Calculated properties

InAl₂P₂As (space group I4̄m2) by GGA-PBEsol -> bulk modulus 75 GPa
Cd₂Nb₂O₇ (space group Fd3̄m) by GGA-PBEsol -> bulk modulus 159 GPa
B1 CaS by GGA-PBEsol -> bulk modulus 62 GPa [expt.: bulk modulus = 64 GPa (high-pressure equation of state)]
SrHg (space group Pm3̄m), fixed CaHg cell by PBE+D3 -> bulk modulus 66 GPa